## orthorhombic Ti₃Pt₃Ge₂Si in Imm2, no. 44
SevenNet-l3i5 (machine-learned potential) results
remark: without LO-TO splitting
ω_max(Γ): 279 cm-1

## monoclinic CrNi₂Te₄ (chromium nickel telluride) in C2/m, no. 12
MACE-MPA-0 (machine-learned potential) results
Voigt–Reuss–Hill shear modulus: 31.81 GPa
polycrystalline Young's modulus (Hill): 80.56 GPa
ν_VRH: 0.266
aggregate compressional wave velocity V_P: 3.662 km/s
transverse wave speed c_T in a polycrystalline solid: 2.067 km/s
Debye temperature from elastic constants: 245.6 K

## hexagonal Fe₃Sn intermetallic in P6₃/mmc, no. 194, FM configuration
PBEsol results
atomic volume: 13 Å^3/atom
measured: Fe3Sn (P63/mmc): volume 13.98 Å³/atom (diffraction)

## tetragonal Sc₄ZrHg intermetallic in P4/mmm, no. 123
PBEsol results
density of electronic states g(E) within roughly 0.2 eV on either side of the Fermi level: 1.463 states/eV per atom
Voigt–Reuss–Hill shear modulus: 33.66 GPa
polycrystalline Young's modulus (Hill): 86.80 GPa
elastic modulus C11: 113.8 GPa
elastic modulus C12: 28.54 GPa
elastic modulus C13: 59.97 GPa

## tetragonal La₃Cu₂O₇ (lanthanum copper oxide) in I4/mmm, no. 139
CHGNet 0.3.0 (machine-learned potential) results
Voigt–Reuss–Hill shear modulus: 45.85 GPa
polycrystalline Young's modulus (Hill): 125.1 GPa
elastic modulus C11: 233.2 GPa
elastic modulus C12: 104.1 GPa
elastic modulus C13: 119.1 GPa
elastic modulus C33: 229.6 GPa

## Ti₂ZnN MAX phase, +3.38% [0001]/[11-20] shear strain
r2SCAN-L results
density of electronic states g(E) within roughly 0.2 eV on either side of the Fermi level: 0.542 states/eV per atom

## triclinic Nb₃MoAl₄ intermetallic in P-1, no. 2
vdW-DF2 results
remark: doubtful: it includes the strain energy of another functional's geometry
relative energy vs. I4mm ordering: 1.433 meV atom⁻¹

## ZrCd3 in Pm-3m
MS0 results
density of electronic states g(E) within roughly 0.2 eV on either side of the Fermi level: 0.777 states/eV per atom
Fermi-surface average of v_F: 4.102 10⁵ m/s

## hexagonal Zr₆FeBi₂ intermetallic in P-62m, no. 189
r2SCAN results
formation enthalpy: -0.3 eV atom⁻¹

## HfZr3S6Se2 in R-3m
PBEsol results
atomic volume: 23 Å^3/atom

## L12 Pt3Ge in Pm-3m
HISS results
atomic volume: 15 Å^3/atom

## trigonal PbMgSnS₃ (lead magnesium tin sulfide) in P3m1, no. 156
HSE06 results
calculated lowest direct band-gap energy E_dir: 0.879 eV

## rhombohedral CaYB₂Se₆ in R-3, no. 148
PBEsol results
atomic volume: 26 Å^3/atom

## triclinic N in P-1, no. 2, +1.5% strain along [010], no Poisson relaxation
rev-vdW-DF2 results
strain energy: -0.354 meV atom⁻¹
σ (uniaxial, tension positive): 0.083 GPa

## rhombohedral Ba₆Pd₅O₁₅ (barium palladium oxide) in R32, no. 155
PBEsol results
formation enthalpy: -1.6 eV atom⁻¹

## orthorhombic CeNiAl₂ intermetallic in Cmcm, no. 63
r2SCAN results
magnetic moment per atom: 0.2 Bohr magnetons per atom

## hexagonal Ti₂CuAl₃ intermetallic in P6₃/mmc, no. 194, +3.6% [11-20]/[0001] shear strain
PBEsol results
magnetic moment per atom: 0.1 Bohr magnetons per atom

## Sc3CuAu in P2/m
PET-OMat-S (machine-learned potential) results
formation enthalpy: -0.3 eV atom⁻¹

## t-ZrO₂, +0.75% [100]/[001] shear strain
HSE06+BSE results
n(589 nm) with excitonic effects: 2.336
measured: ZrO2 (tetragonal, P42/nmc): refractive index 2.05 (film, visible region, approximate)

## rhombohedral COTe in R3m, no. 160
HSE06+D3(BJ) results
atomic volume: 27 Å^3/atom

## rhombohedral KCd₂Hg₂As₃ (potassium cadmium mercury arsenide) in R-3m, no. 166
PET-MAD-S 1.6 (machine-learned potential) results
atomic volume: 27 Å^3/atom

## tetragonal Zr₂FeIr₂CoAl₂ in P-4m2, no. 115, +1.5% strain along [001], no Poisson relaxation
r2SCAN results
remark: doubtful: the cells may be in different spin or electronic states, so their differences needn't come from the stated change
magnetic moment per atom: 0.1 Bohr magnetons per atom

## hexagonal PtNi₁₅ intermetallic in P-6m2, no. 187
r2SCAN results
density of electronic states g(E) within roughly 0.4 eV on either side of the Fermi level: 1.333 states/eV per atom
DOS spin polarization near E_F: -78.30 %
largest on-site spin moment: 0.819 μ_B

## NiO2 in Fm-3m
rVV10 results
formation enthalpy: -0.4 eV atom⁻¹

## cubic LiNbRuGe (lithium niobium ruthenium germanide) in F-43m, no. 216
PET-OMat-S+D3(BJ) (machine-learned potential) results
Voigt–Reuss–Hill shear modulus: 89.22 GPa
polycrystalline Young's modulus (Hill): 229.7 GPa
elastic modulus C11: 253.7 GPa
elastic modulus C12: 143.1 GPa
elastic modulus C44: 123.0 GPa
ν_VRH: 0.287

## C2N4O4S3 in C2/c, at 4.5 GPa
r2SCAN+D3(BJ) results
CBM effective mass: 2.30 m0

## Cu2ZnSnS4 in I-42m
PBEsol results
mass per unit volume: 4.693 g cm⁻³
average nearest-neighbor distance: 2.301 angstrom
cell parameter a: 5.375 angstrom
c-axis lattice parameter: 10.77 angstrom
average of the 4 shortest interatomic distances from the Zn site: 2.335 angstrom
measured: density 4.54 g/cm³ (kesterite, powder, measured density, not X-ray, direct density measurement), a = 5.427, c = 10.848 Å (kesterite, powder, X-ray diffraction)

## HfZrFe4 in P-3m1
HSE06 results
atomic volume: 15 Å^3/atom

## hexagonal ErV₂ intermetallic in P6/mmm, no. 191
MS-PBEl results
remark: doubtful
density of electronic states g(E) within roughly 0.2 eV on either side of the Fermi level: 1.132 states/eV per atom

## tetragonal Sr₄MgO₅ (strontium magnesium oxide) in I4/m, no. 87
rigid-ion Morse (force field) results
atomic volume: 16 Å^3/atom

## orthorhombic Hf₂N₂BrI in Pmm2, no. 25
PET-OMAD-S+D3(BJ) (machine-learned potential) results
lowest zone-center optical phonon frequency (negative if imaginary): 43.00 cm-1

## tetragonal BaAgIn₆ intermetallic in P4/mmm, no. 123
r2SCAN results
cell parameter a: 5.001 angstrom
c-axis lattice parameter: 8.904 angstrom
mass per unit volume: 6.965 g cm⁻³
average nearest-neighbor distance: 2.994 angstrom